ordered Cd₀.₂₅Zn₀.₇₅Se₀.₂₅S₀.₂₅Te₀.₅ (Cm, No. 8) by PBEsol -> volume 25.6 Å³ per atom
VCrB7C (Pm), +2.25% biaxial strain in the (001) plane by AM05 -> volume 7.5 Å³ per atom
CaPbTi₂O₅Te (Amm2, No. 38) by r²SCAN -> volume 17.2 Å³ per atom
Ga4C3 (R-3m) by PBE -> volume 12.7 Å³ per atom
Fe₅Co₃Pd₂ (P4/mmm, No. 123) by PET-OMat-S (machine-learned potential) -> volume 12.4 Å³ per atom
MgLaYO₄ (I4mm, No. 107) by SCAN -> volume 12.7 Å³ per atom
W₅Mo₂ (I4/mmm, No. 139), +1.2% biaxial strain in the (001) plane by EAM (force field) -> volume 16.1 Å³ per atom
MgCuSn (F-43m) by r²SCAN -> volume 19.7 Å³ per atom [lab value: volume 20.09 Å³/atom (diffraction)]
K₂TaVO₆ (P4mm, No. 99) by PET-OMat-S (machine-learned potential) -> volume 15.0 Å³ per atom
orthorhombic MgSiN₂, +0.5% biaxial strain in the (010) plane by PBE -> volume 10.9 Å³ per atom
Ga2TeSe (P42/mcm) by PBE -> volume 26.3 Å³ per atom
ordered SnGe₂Ta₀.₅Nb₁.₅Sb (I4mm, No. 107) by WC -> volume 19.1 Å³ per atom
antiperovskite Cr3GaN (Pm-3m), -2.4% biaxial strain in the (001) plane by SevenNet-0 (machine-learned potential) -> volume 10.9 Å³ per atom
NbW₂Si₆ (C222, No. 21) by PBE -> volume 13.9 Å³ per atom
GeS₂ (Ibam, No. 72), -1.2% biaxial strain in the (001) plane by rVV10 -> volume 25.3 Å³ per atom [lab value: unstrained GeS2 (I-42d): volume 22.88 Å³/atom (diffraction)]
Ta₃CN₂ (Amm2, No. 38) by MACE-MPA-0 (machine-learned potential) -> volume 11.5 Å³ per atom